DFT (PBEsol) run on rhombohedral ordered Mg₀.₅Zn₀.₅GeO₃ (R3, rhombohedral), +1.6% uniaxial deformation along [0001] finished: lattice parameter a = 4.963 Å, c-axis length = 14.06 Å, crystallographic density Dx = 5.499 g cm⁻³, mean nearest-neighbour distance = 1.912 Å, shortest Zn–X distance (X in the first shell) = 1.993 Å, longest Zn–X distance (X = first-shell neighbor) = 1.993 Å
DFT (LDA) run on orthorhombic antimony selenide (Pnma, orthorhombic), (100) biaxial strain, ε = +1% finished: mean atomic volume = 26.4 Å³ per atom [experiment: unstrained Sb2Se3 (Pnma): volume 26.92 Å³/atom (diffraction)]
optB88-vdW run on wurtzite AlSb (P63mc), +1.5% biaxial strain in the (0001) plane finished: calculated bandgap = 0.84 eV [experiment: unstrained AlSb (F-43m): band gap 1.68 eV (27 K)]
AM05 run on Zr2Ti3N5 (R-3m), +0.5% biaxial strain in the (0001) plane finished: average DOS within approximately ±0.2 eV of the Fermi level = 0.387 states/eV per atom, energy difference ΔE with respect to the unstrained lattice = 0.802 meV/atom, mean in-plane stress σ∥ (positive = tensile) = 2.393 GPa
DFT (PBEsol) run on monoclinic Bi1 Ge2 Sb1 Te5 (Cm, monoclinic), (001) biaxial strain, ε = +0.8% finished: longest Te–X distance (X = first-shell neighbor) = 3.251 Å, (001) out-of-plane strain = -0.381 %
DFT (PBEsol) run on trigonal Al2 As3 Ga1 (P3m1, trigonal), keeping the GaAl₂P₃ lattice finished: elastic stiffness constant C33 = 187.4 GPa, elastic stiffness constant C44 = 34.53 GPa, polycrystalline Poisson's ratio ν (Hill average) = 0.344, longitudinal wave speed cL in a polycrystal = 5.954 km/s, aggregate shear-wave velocity VS = 2.906 km/s, Debye temperature from elastic constants = 355.9 K
MACE-MPA-0 (machine-learned potential) run on trigonal Al1 In2 P3 (P3m1, trigonal) finished: elastic stiffness constant C44 = 28.18 GPa, polycrystalline Poisson's ratio ν (Hill average) = 0.312, Vickers hardness HV from an empirical formula = 5.018 GPa, longitudinal wave speed cL in a polycrystal = 5.557 km/s, aggregate shear-wave velocity VS = 2.903 km/s, Debye temperature from elastic constants = 332.8 K
DFT (PBE) run on cubic Cs2 Cu1 F6 Pd1 (Fm3̄m, cubic) finished: average DOS within approximately ±0.2 eV of the Fermi level = 0.408 states/eV per atom
r²SCAN+rVV10 run on rhombohedral Al4 C2 Ge1 (R3m, rhombohedral) (remark: doubtful: it includes the strain energy of another functional's geometry) finished: E_f = 0.09 eV per atom
DFT (PBEsol) run on cubic rubidium manganese fluoride, (001) biaxial strain, ε = -2% finished: net spin moment = 0.00 Bohr magnetons per atom
DFT (PBE) run on monoclinic carbon dioxide (Cc, monoclinic) finished: calculated smallest direct gap = 7.252 eV
DFT (PBEsol) run on rhombohedral manganese metasilicate (R3c, rhombohedral), external pressure of 2.5 GPa finished: mean atomic volume = 8.6 Å³ per atom [experiment: MnSiO3 (P-1) at ambient pressure: volume 11.60 Å³/atom (diffraction)]
DFT (LDA) run on gallium phosphide finished: crystallographic density Dx = 4.256 g cm⁻³, mean nearest-neighbour distance = 2.337 Å, lattice parameter a = 5.397 Å, average P-site bond length (4 nearest neighbors) = 2.337 Å [experiment: density 4.129 g/cm³ (zincblende), a = 5.45 Å (zincblende, table headed low temperature)]
DFT (r2SCAN) run on trigonal Au3 Pd1 Sn1 (P3m1, trigonal) finished: crystallographic density Dx = 13.79 g cm⁻³, mean nearest-neighbour distance = 2.735 Å, lattice parameter a = 4.482 Å, c-axis length = 5.649 Å, average Sn-site bond length (8 nearest neighbors) = 2.910 Å
PET-OMat-S (machine-learned potential) run on Cd4SeTe3 (Pm) finished: relative energy vs. the Cm ordering with 42% heteroatomic pairs = -1.472 meV/atom
DFT (PBEsol) run on eta2-AlCu, -0.8% uniaxial deformation along [100] finished: longest Cu–X distance (X = first-shell neighbor) = 2.779 Å, mean transverse strain ε_trans = 0.191 %
DFT (PBE) run on La2TiFeO6 (Amm2) finished: E_f = -2.77 eV per atom
DFT (PBEsol) run on CoPtB (Ima2) finished: mean atomic volume = 10.3 Å³ per atom
DFT (LDA) run on trigonal Lu1 O3 Sc1 (P3m1, trigonal), (0001) biaxial strain, ε = +2.4% finished: energy difference ΔE with respect to the unstrained lattice = 12.35 meV/atom, mean in-plane stress σ∥ (positive = tensile) = 7.104 GPa
SevenNet-l3i5 (machine-learned potential) run on rhombohedral C1 Hf2 N2 Zr2 (R3m, rhombohedral) finished: elastic stiffness constant C44 = 70.38 GPa, polycrystalline Poisson's ratio ν (Hill average) = 0.313, longitudinal wave speed cL in a polycrystal = 5.746 km/s, aggregate shear-wave velocity VS = 2.996 km/s, Debye temperature from elastic constants = 413.2 K
rev-vdW-DF2 run on trigonal molybdenum sulfide selenide (P3̄m1, trigonal) finished: hole conductivity effective mass (directional harmonic mean) = 0.842 m_e
DFT (PBE) run on cubic Fe2 Se4 Zn1 (Fd3̄m, cubic), AFM, alternating (001) planes finished: average DOS within approximately ±0.4 eV of the Fermi level = 0.882 states/eV per atom, DOS spin polarization near EF = 3.72 %, highest spin magnetic moment among all atomic sites = 1.323 Bohr magnetons, ΔE relative to the FM-initialized calculation = -18.56 meV per Fe atom
PBE+U run on hexagonal B1 Fe4 Gd1 (P6/mmm, hexagonal) finished: highest spin magnetic moment among all atomic sites = 7.060 Bohr magnetons
PBE+U run on monoclinic Fe1 Lu1 O8 Re2 (P2/c, monoclinic) finished: E_f = -2.32 eV per atom